Within CAM-B3LYP, BeAl2O4 (space group Pnma) (on the r2SCAN structure) is found to have a calculated smallest direct gap of 11.81 eV. Experiment gives BeAl2O4 (Pnma) a band gap of 9.0 eV (chrysoberyl, single crystal). Within r2SCAN meta-GGA, Pb2O3 (space group P2_1/c) is found to have a calculated smallest direct gap of 1.50 eV. Within r2SCANh, kosmochlor (NaCrSi2O6) is found to have a calculated smallest direct gap of 4.45 eV. Within r2SCAN0, alpha-Al2O3 (space group R-3c) is found to have a calculated smallest direct gap of 9.74 eV. When it is measured, the band gap is 8.8 eV (α (sapphire)). K4Ge(P2S6)2 (space group C2/c) (on the r2SCAN+rVV10 structure) was studied in HSE06 with spin-orbit coupling, where its calculated smallest direct gap equals 3.22 eV. Within DD-RSH-CAM with spin-orbit coupling, tetragonal LaOCl (space group P4/nmm) (on the r2SCAN structure) is found to have a calculated smallest direct gap of 6.93 eV. 2-MnP4 (r²SCAN-relaxed geometry) was studied in LAK, where its calculated smallest direct gap equals 0.87 eV. Experiment gives MnP4 (monoclinic 8-layer (8L), C2/c) a band gap of 0.28 eV (single crystal, thermal gap, twice the resistivity activation energy, resistivity vs temperature). Within HSE06 with spin-orbit coupling, ZnSc2S4 thiospinel (r²SCAN-relaxed geometry) is found to have a calculated smallest direct gap of 1.53 eV. In the lab, it shows an optical gap of 2.1 eV (at 300 K, by optical measurement). cubic Cs2SnBr6 was studied in HSE06+D3, where its calculated smallest direct gap equals 2.46 eV. Within vdW-DF3-opt2, BeAl6O10 (space group P2_1/c) is found to have a calculated smallest direct gap of 5.40 eV. Within LC-ωPBE, K3SmAs2S8 (space group C2/c) (geometry optimized at the r²SCAN+rVV10 level) (remark: 4f levels left out) is found to have a calculated smallest direct gap of 8.02 eV. When it is measured, the band gap is 2.2 eV (UV/vis/NIR spectroscopy). Within r2SCAN0, Li2SiO3 (space group Cmc2_1) is found to have a calculated smallest direct gap of 8.82 eV. Within HSE06 with spin-orbit coupling, Na2Ga2GeS6 (space group Fdd2) (on the r2SCAN structure) is found to have a calculated smallest direct gap of 3.86 eV. When it is measured, the band gap is 3.29 eV (orthorhombic). wurtzite CdSe was studied in r2SCAN+rVV10, where its calculated smallest direct gap equals 1.09 eV. Experimentally, it has a band gap of 1.74 eV (300 K). rock-salt CaSe (space group Fm-3m) (on the r2SCAN+rVV10 structure) was studied in G0W0 from r2SCAN, plus r2SCAN's shift by spin-orbit coupling, where its calculated smallest direct gap equals 4.91 eV. As measured, it has a smallest direct gap of 4.9 eV (NaCl structure, 2 K, at X). Within r2SCANh, Mn2O3 (space group Pbca) is found to have a calculated smallest direct gap of 1.59 eV. Experiment gives Mn2O3 (ζ, perovskite, P-1) a band gap of 0.45 eV (direct). Within an optimally tuned hybrid with spin-orbit coupling, TlCl (space group Pm-3m) (geometry optimized at the r²SCAN+rVV10 level) is found to have a calculated smallest direct gap of 3.19 eV. In experiments on TlCl (Pm-3m), the smallest direct gap is 3.41 eV (CsCl structure, 4.2 K, X6+ to X6-). Within rVV10, rock-salt LiBr (space group Fm-3m) is found to have a calculated smallest direct gap of 4.74 eV. Experiment gives LiBr (Fm-3m) a band gap of 7.6 eV. ilmenite NaBiO3 (space group R-3) (r²SCAN-relaxed geometry) was studied in QSGW with the vertex, where its calculated smallest direct gap equals 3.71 eV. Within evGW0, Cs2Hg3I8 (space group Cm) (geometry optimized at the r²SCAN+rVV10 level) is found to have a calculated smallest direct gap of 3.53 eV. FeGe(OH)6 (space group P1) was studied in r2SCAN+rVV10, where its calculated smallest direct gap equals 1.17 eV. Rb3Ta2AsS11 (space group Cc) (geometry optimized at the r²SCAN+rVV10 level) was studied in G0W0 from r2SCAN, plus r2SCAN's shift by spin-orbit coupling, where its calculated smallest direct gap equals 3.36 eV. Measurements on it find an optical gap of 2.21 eV (powder, electronic absorption spectroscopy). La2ZrS5 (space group Pnma) was studied in r2SCAN+rVV10, where its calculated smallest direct gap equals 1.40 eV. Ba2InSbSe5 (space group Cmc2_1) was studied in vdW-DF-cx, where its calculated smallest direct gap equals 1.15 eV. Ba3Tb2P4S16 (space group Pbcn) was studied in revPBE (remark: 4f levels left out), where its calculated smallest direct gap equals 2.48 eV. Within B3LYP, SrO2 (space group I4/mmm) is found to have a calculated smallest direct gap of 5.11 eV. Li2CdGeS4 (space group Pmn21) was studied in AM05, where its calculated smallest direct gap equals 2.36 eV. In the lab, it shows a band gap of 3.15 eV. Within BLYP, spinel CdIn2O4 is found to have a calculated smallest direct gap of 0.89 eV. PbBiO2Cl (space group Cmcm) was studied in HSE06+D3, where its calculated smallest direct gap equals 3.00 eV. When it is measured, the optical gap is 2.45 eV (at an unstated temperature, by diffuse reflectance, on a powder). LiSrBO3 (space group P21/c) (on the r2SCAN structure) was studied in HISS, where its calculated smallest direct gap equals 7.43 eV. CrF3 (space group R-3c) was studied in r2SCAN meta-GGA, where its calculated smallest direct gap equals 3.01 eV. defect chalcopyrite CdGa2S4 (space group I-4) was studied in HSE06+D3, where its calculated smallest direct gap equals 3.44 eV. As measured, CdGa2S4 (I-4) has a smallest direct gap of 3.25 eV (thiogallate, 300 K, forbidden transition, optical).